Simulation summary

Bi3Sb3S2Te7 (P1), sheet, 1 layer
functional: HSE06+D3
calculated lowest direct band-gap energy E_dir: 1.526 eV

HgCu₂SiS₂Se₂ (Fmm2)
functional: DFT-HSE06
calculated lowest direct band-gap energy E_dir: 1.343 eV

CdPb₂Te₃ (001) surface (Immm), 13.2 Å film
functional: r²SCAN+rVV10
calculated lowest direct band-gap energy E_dir: 0.872 eV

Zn₂Cs₂STe₂ (C2/m)
functional: HISS+SOC
calculated lowest direct band-gap energy E_dir: 2.718 eV

PbSn2S2Se (Cmc21)
functional: HISS
calculated lowest direct band-gap energy E_dir: 0.616 eV

BiAlO3 (Pcca), (001) surface, 9.8 Å film
functional: GW (G₀W₀@r²SCAN)
calculated lowest direct band-gap energy E_dir: 3.891 eV

Zn₂MgO₃ (P-3m1)
functional: HISS
calculated lowest direct band-gap energy E_dir: 4.830 eV
measured: Zn2MgO3 (alloy, P63mc): band gap 3.99 eV (film, optical transmission)

CdO (cadmium(II) oxide) (I4/mcm)
functional: DFT-r2SCAN
remark: doubtful: the gap is so narrow that the bands may be crossed or inverted
calculated lowest direct band-gap energy E_dir: 0.989 eV
measured: CdO (Fm-3m): smallest direct gap 2.29 eV (polycrystal, Burstein-shifted, degenerate n-type, 0.9-1.6e20 electrons per cm3, photocurrent quantum-yield spectra)

BeCsF₃ (001) surface (P2₁2₁2₁), 19.4 Å film
functional: DFT-HSE06
calculated lowest direct band-gap energy E_dir: 8.325 eV

AgCl (silver(I) chloride) (P4₂/mnm), (100)-oriented surface, 7.1 Å film
functional: HSE12
calculated lowest direct band-gap energy E_dir: 3.436 eV
measured: bulk AgCl (Fm-3m): smallest direct gap 5.1 eV (roughly, at an unstated temperature, from the absorption edge)

Cr₃C₂ (chrome carbide) (R-3c), (0001)-oriented surface, 6.8 Å film
functional: DFT-HSE06
calculated lowest direct band-gap energy E_dir: 0.497 eV

ZnBa₃N₂O (P4/mmm)
functional: HISS
calculated lowest direct band-gap energy E_dir: 1.620 eV

Zn₂Hg₃Te₅ (Imm2)
functional: GW (G₀W₀@r²SCAN)
calculated lowest direct band-gap energy E_dir: 0.717 eV

Cu₃TiO₄ (010) surface (Cm), 5.9 Å film
functional: DFT-HSE06
remark: doubtful: the gap is so narrow that the bands may be crossed or inverted
calculated lowest direct band-gap energy E_dir: 0.090 eV

ZnHgSe₂, (100) slab, about 11 Å thick ({10-10} on the underlying hexagonal axes)
functional: HSEsol
calculated lowest direct band-gap energy E_dir: 1.661 eV

ThNAt (P4/nmm), 2D sheet, 1 layer
functional: MS0
calculated lowest direct band-gap energy E_dir: 2.956 eV